When a Se1 Sn1 Ti1(11-20) slab (No. 156) (film thickness 6.7 Å) is calculated with r²SCAN, the electron affinity is 4.4 eV.
We ran GGA-PBEsol on a cubic argentous oxide(111) slab (film thickness 5.4 Å) and found that its electron affinity is 4.7 eV.
When the (100) surface of cristobalite-type AlPO4 (I-4) (10.2 Å film) is calculated with PBE+D3(BJ), the electron affinity is 4.6 eV.
We ran PW91 on the (11-20) surface of Sn2GeSi (R3m) (8.5 Å film, hydrogen-capped) and found that its electron affinity is 3.8 eV.
When the (10-10) surface of AgCl (P63mc) (3.6 Å film) is calculated with GGA-PBEsol, the electron affinity is 3.8 eV. In the lab, AgCl (Fm-3m) shows an electron affinity of 3 eV.
When an Al1 As2 B1(11-20) slab (No. 160) (film thickness 16.4 Å) is calculated with PW91, the electron affinity is 4.3 eV.
When a nanosheet of boron nitride (No. 187) (3-layer) is calculated with r²SCAN, the electron affinity is 1.0 eV. When BN (cubic, F-43m) is measured, the electron affinity is -0.3 eV.
We ran PBE+D3(BJ) on a nanosheet of 3R-molybdenum(IV) sulfide (No. 160) (1-layer-thick film) and found that its electron affinity is 4.2 eV. Experiment gives MoS2 (P63/mmc) an electron affinity of 4 eV.
When a B1 lithium chloride(001) slab (film thickness 12.9 Å) is calculated with GGA-PBEsol, the electron affinity is 1.1 eV.
We ran PBE+D3(BJ) on a (10-10) film of BaCl2 (about 14 Å thick) and found that its electron affinity is 2.2 eV.
When a nanosheet of Ga2 Se1 Te1 (No. 160) (3-layer) is calculated with HSE06@PBE (remark: doubtful), the electron affinity is 3.5 eV.
We ran PBE+D3(BJ) on a nanosheet of β-indium monoselenide (1-layer-thick film) and found that its electron affinity is 4.4 eV. In the lab, InSe (layered, R3m) shows an electron affinity of 4.45 eV (few layers).
We ran r²SCAN on the (110) surface of Cd2V2O7 (C2/m) (11.1 Å film) and found that its electron affinity is 4.5 eV.
We ran GGA-PBE on the (010) surface of Ga3Sb2P (Imm2) (12.5 Å film) and found that its electron affinity is 4.0 eV.
We ran PBE+D3(BJ) on a nanosheet of Hf2 S5 Se1 Zr1 (No. 8) (2-layer) and found that its electron affinity is 5.2 eV.
We ran GGA-PBE on a C1 In2 S1(11-20) slab (No. 160) (film thickness 11.5 Å) and found that its electron affinity is 4.4 eV.
When an alpha-cristobalite silicon dioxide(001) slab (film thickness 21.1 Å) is calculated with HSE06@PBE, the electron affinity is 3.7 eV. When SiO2 (phase not stated) is measured, the electron affinity is 0.9 eV.
We ran GGA-PBE on a film with its surfaces parallel to the (10-11) planes of sodium niobium oxide (thickness: approx. 9 Å) and found that its electron affinity is 2.6 eV.
We ran r2SCAN+D3(BJ) on a nanosheet of Ge1 S1 Se1 (No. 156) (3-layer) (remark: doubtful) and found that its electron affinity is 5.5 eV.
When a Hg3 Se1 Te2(11-20) slab (No. 156) (film thickness 9.0 Å) is calculated with GGA-PBEsol, the electron affinity is 4.4 eV.
When a Li1 Mg1 P1(10-10) slab (No. 189) (film thickness 17.0 Å) is calculated with GGA-PBEsol, the electron affinity is 3.5 eV.
We ran RPBE on an As1 Ga4 P1 Sb2(010) slab (No. 8) (film thickness 6.2 Å) and found that its electron affinity is 4.5 eV.
We ran optB88-vdW on a Ge1 Se2 Sn1(11-20) slab (No. 160) (film thickness 4.1 Å) and found that its electron affinity is 4.0 eV.
When an α-quartz germanium oxide(0001) slab (No. 152) (film thickness 9.5 Å) is calculated with PBEsol+SOC, the electron affinity is 4.7 eV.